Calculated properties

According to MS-B86bl, RuPdZn2 in P4/mmm, No. 123 has an average volume per atom of 14 Å^3/atom.
According to r2SCAN, MgMo2O4 in Fd-3m, No. 227 (at a pressure of 6 GPa) has an average volume per atom of 11 Å^3/atom.
According to LDA, Mo2AlC in R-3m has an average volume per atom of 13 Å^3/atom.
According to PBEsol, TaCo2Ga in I4/mmm, No. 139 has an average volume per atom of 13 Å^3/atom. Experimentally, TaCo2Ga (Fm-3m) has a volume of 12.99 Å³/atom (diffraction).